DFT results

Crystal  Symmetry  Case  Theory  Remark  Result  lab value
YIn7  Fm-3m, no. 225  -  LDA  -  electronic density of states near the Fermi level (within about 0.4 eV) 0.483 states/eV per atom  -
Ga2BP3  P3m1, no. 156  (11-20)-oriented surface, 3.6 Å thick layer  TM  -  E_vac − E_CBM 3.87 eV  -
Pd2AuBi  Fm-3m, no. 225  Sb-on-Bi substitution (Sb_Bi), sublattice concentration 1/8  r²SCAN  -  a 6.620 angstrom; mean dopant-site bond length (CN = 8) 2.752 angstrom; lattice volume change on a per-atom basis -0.509 %  -
MoSi2-type Ti2Pd  I4/mmm, no. 139  Re-on-Ti substitution (Re_Ti), sublattice concentration 1/18  HSE06  -  energy of substitution 0.81 eV  -
Ag2Ga2STe3  C2  P substituting for Te (site 1 of 2), 1 in 12  LDA  doubtful: it includes the strain energy of another functional's geometry  energy of substitution 0.85 eV  -
Mg2PN3  Cmc21, no. 36  Fe-on-P substitution (Fe_P), sublattice concentration 1/6  PBEsol  -  computed largest spacing between adjacent energy levels near the Fermi level 1.175 eV; computed E_LUMO − E_HOMO 0.561 eV  undoped Mg2PN3 (Cmc21): band gap 5.0 eV (powder, diffuse reflectance)
Cd3Se2Te  Imm2, no. 44  (010)-oriented surface, 19.8 Å thick layer  r²SCAN  -  valence band maximum below the vacuum level 5.62 eV  -
cobalt(III) selenide (Co2Se3)  R-3c, no. 167  -  r²SCAN  -  electronic density of states near the Fermi level (within about 0.4 eV) 0.377 states/eV per atom; polycrystalline shear modulus in the Voigt-Reuss-Hill approximation 70.60 GPa; Young's modulus (Voigt–Reuss–Hill average) 176.7 GPa; C11 217.1 GPa; C12 68.68 GPa; C13 84.52 GPa  -
Ba4Bi2O  P21/m  neutral Ba vacancy (site 3 of 3), 28-atom cell, from the pure elements  PBEsol  -  energy of formation 3.27 eV  -
CaPdAuAg  I-4m2, no. 119  (100)-oriented surface, 8.3 Å thick layer  r²SCAN+D3(BJ)+SOC  -  computed VBM–CBM gap 0.00 eV  -
Ta6CrRu  I4/mmm  (100) surface, 6.7 Å film  PBEsol  -  electronic density of states near the Fermi level (within about 0.2 eV) 1.187 states/eV per atom  -
Co2Ni2Cu3  R-3m, no. 166  -  PBEsol  -  lowest ω_opt(Γ) (< 0 if imaginary) 61.14 cm^-1  -
Rh2Sb  Pnma, no. 62  neutral Sb-on-Rh antisite defect (Sb_Rh) (site 2 of 2), 24-atom supercell, Rh-rich conditions  OFR2  doubtful: it includes the strain energy of another functional's geometry  energy of formation 3.62 eV  -
Sn2SiSeS3  Cm  -  PET-OMAD-S (machine-learned potential)  -  V/N 26.2 Å3/atom  -
SrTcO3  Imma, no. 74  -  r²SCAN  -  a 5.554 angstrom; unit-cell parameter b 7.856 angstrom; unit cell dimension c 5.577 angstrom  -
Mo2RuAl5  P4/mmm, no. 123  neutral Al-on-Mo antisite defect (Al_Mo) (next to 12 Al), 32-atom supercell, elemental reference states  HSE06  doubtful: it includes the strain energy of another functional's geometry  energy of formation 0.99 eV  -
Zr2Ga  P63/mmc, no. 194  -  r²SCAN  -  a 4.858 angstrom; unit cell dimension c 5.857 angstrom; D_calc 6.995 g/cc; average nearest-neighbor distance 2.846 angstrom; shortest interatomic distance 2.805 angstrom  -
In7P5As2  P1  neutral In vacancy (site 5 of 7), 28-atom cell  HSE06  -  computed largest spacing between adjacent energy levels near the Fermi level 0.815 eV; computed E_LUMO − E_HOMO 0.000 eV  -
LiCdBO3  P-1  -  HSE06  -  a 5.194 angstrom; unit-cell parameter b 5.237 angstrom; unit cell dimension c 6.178 angstrom; D_calc 4.448 g/cc; average nearest-neighbor distance 1.598 angstrom; shortest interatomic distance 1.370 angstrom  density 4.5 g/cm³ (α, triclinic)
ordered NbAs0.375P0.625  Pmm2, no. 25  -  PBEsol  -  electronic density of states near the Fermi level (within about 0.4 eV) 0.279 states/eV per atom  -
In2Ga2STe3  R3m, no. 160  (11-20)-oriented surface, 8.3 Å thick layer  PBEsol  -  specific surface energy 0.26 J m⁻²  -
Au4In3Sb  Pmm2, no. 25  -  r²SCAN+SOC  doubtful: it includes the strain energy of another functional's geometry  enthalpy of formation -0.19 eV/atom  -
PdNi5Se8  I-4m2, no. 119  neutral Ni vacancy defect (Vac_Ni) (4-fold site), supercell size: 28 atoms  PBEsol  -  electronic density of states near the Fermi level (within about 0.4 eV) 0.563 states/eV per atom  -
Li2EuGeS4  I-42m, no. 121  (100)-oriented surface, 9.7 Å thick layer  HISS  -  maximum atom-resolved spin moment 6.941 μB  -
titanium monosulfide (TiS)  P-6m2, no. 187  -  PBEsol+DMFT  -  largest long-lived d-shell local moment in the paramagnetic state 0.071 μB; maximum short-time (τ = 0) d-shell moment 1.587 μB  -
LaRhPdSi2  I-4m2  (100) surface, 8.3 Å film  r²SCAN  -  average nearest-neighbor distance 2.501 angstrom; height difference between the highest and lowest nuclei in the film 6.611 angstrom; shortest interatomic distance 2.337 angstrom  -
PbSnSe2  P4/nmm, no. 129  -  PBEsol  -  a 4.250 angstrom; unit cell dimension c 12.07 angstrom; D_calc 7.366 g/cc; average nearest-neighbor distance 2.976 angstrom; shortest interatomic distance 2.956 angstrom  -
V6IrGa  Pm-3, no. 200  neutral vanadium vacancy defect (Va_V), supercell size: 32 atoms  r²SCAN  -  mean outward NN displacement Δr around the defect -0.012 angstrom; max. displacement of host atoms 0.118 angstrom  -
Mo4GaGeC2  P-6m2, no. 187  (11-20)-oriented surface, 6.2 Å thick layer  r²SCAN+SOC  -  work function 4.10 eV  -
Hf3Cu4Si2  P-62m, no. 189  (10-10)-oriented surface, 21.6 Å thick layer  LDA  doubtful: it includes the strain energy of another functional's geometry  specific surface energy 2.58 J m⁻²  -
CoNi  P-6m2  -  OFR2  -  total magnetic moment per atom 1.18 μ_B/atom  Co0.5Ni0.5 (alloy, fcc, Fm-3m): saturation moment per atom 1.173 μB (298 K)
RaB2SnO6  R-3  Zr substituting for Sn, 1 in 7  HSE06  -  energy of substitution -5.88 eV  -